DFT results

In experiments on BaNi2(AsO4)2 (R-3), the ordered moment is 2 μB (for Ni, 4.2 K, neutron diffraction).
Q: What does r2SCAN+U give for BaNi₂(AsO₄)₂ (space group R3̄, #148)?
A: The maximum on-site magnetic moment is 1.71 μ_B, the saturation magnetization is 0.00 T and the FM stabilisation energy against the most favourable competing order is -3 meV per magnetic atom.

Task: estimate the r2SCAN meta-GGA result for double perovskite La₂CoFeO₆ (space group P2₁/c, #14).
Answer: maximum on-site magnetic moment 3.74 μ_B and saturation magnetization 0.69 T

Task: estimate the DD-RSH-CAM with spin-orbit coupling result for ScHBrCl (space group P6₃mc, #186).
Answer: calculated lowest direct band-to-band transition energy minus band gap in DD-RSH-CAM 0.13 eV

Task: estimate the r2SCAN meta-GGA result for Na₂Mn(SO₄)F₂ (space group C2/m, #12).
Answer: net magnetic moment μ 0.0 μB per atom

Q: What does r2SCAN+rVV10 give for NbI₂Br₂ (space group Cm, #8)?
A: The atomic volume is 33 Å3/atom.

Q: What does r2SCAN meta-GGA give for Li₅Ba₂Zr₃N₇ (space group R3m, #160)?
A: The crystal density is 5.40 g/cm³, the energy above the lowest-energy combination of other phases is 117 meV/atom, the cohesive energy is 4.80 eV/atom and the N(EF) is 0.05 per eV per atom.

Q: What does r2SCAN meta-GGA give for Co₃NiB₄ (space group Pm, #6)?
A: The heat of formation is -0.3 eV/atom.

Q: What does HSE06 hybrid DFT give for Cd₂OS (space group I4̄2d, #122)?
A: The atomic volume is 20 Å3/atom.

Q: What does r2SCAN meta-GGA give for ScCu₂ (space group I4/mmm, #139)?
A: The calculated electronic band gap is 0.0 eV.

Q: What does HSE06 hybrid DFT give for NaMgBi (space group Cmc2₁, #36)?
A: The calculated minimum direct band gap is 0.34 eV.

Q: What does HSE06 hybrid DFT give for KLi(OCN)₂ (space group C2/m, #12)?
A: The calculated electronic band gap is 5.8 eV.

Task: estimate the HSE06 hybrid DFT result for Co3Fe9O16 (space group P-4m2).
Answer: HSE06 band gap 0.75 eV

Task: estimate the BEEF-vdW result for ThNiSi₂ (space group Cmcm, #63).
Answer: crystal density 8.24 g/cm³ and N(EF) 0.41 per eV per atom

Task: estimate the r2SCAN+D4 result for YNbSe2Br5 (space group F222).
Answer: heat of formation -1.4 eV/atom

Q: What does HSE06 hybrid DFT give for BeCO3 (space group Cc)?
A: The calculated minimum direct band gap is 7.12 eV, the crystal density is 2.51 g/cm³ and the energy above the lowest-energy combination of other phases is 119 meV/atom.

Task: estimate the r2SCAN meta-GGA result for K₂Ba₄Nb₂O₉(O₂) (space group P1, #1).
Answer: net magnetic moment μ 0.0 μB per atom